DFT results

| Formula | Symmetry | System | Theory | Remark | Result | measured |
|---|---|---|---|---|---|---|
| Lu2FeAl3 | R-3m | neutral Fe vacancy, 24-atom cell, from the pure elements | MACE-MPA-0 (machine-learned potential) | - | E_f 1.02 eV | - |
| K2AgTaS4 | Fddd | - | PET-OMat-S (machine-learned potential) | - | volume per atom 29.2 A^3/atom | volume = 27.69 Å³/atom (diffraction) |
| Cu6PtNi | P-6m2 | - | PET-OMat-S (machine-learned potential) | - | G_VRH 50.69 GPa; E_VRH 137.5 GPa; elastic stiffness coefficient c11 237.0 GPa; elastic stiffness coefficient c12 140.0 GPa; elastic stiffness coefficient c13 103.6 GPa; elastic stiffness coefficient c33 271.7 GPa | - |
| In₂Ga₃As₅ | Cm, #8 | Pb at the In position (PbIn) (site 2 of 2), 1 in 6 | revPBE | doubtful: it includes the strain energy of another functional's geometry | substitutional energy 1.11 eV | - |
| WTe2 | - | sheet | revPBE | - | WF 4.26 eV | - |
| CoPtAl₂ (1 1 0) surface | P4/mmm, #123 | 8.5 Å film | DFT-PBE | - | WF 4.86 eV | - |
| lithium indium ditelluride | P4/mmm, #123 | neutral vacancy on the Te sublattice (VTe) (next to 2 In and 4 Li), 32-atom cell, from the pure elements | DFT-PBEsol | - | E_f -0.01 eV | - |
| ZrTa₄C₅ | I4/m, #87 | neutral vacancy on the C sublattice (VC) (next to 4 Ta and 2 Zr), 30-atom cell, from the pure elements | MACE-MPA-0 (machine-learned potential) | - | E_f 0.59 eV | - |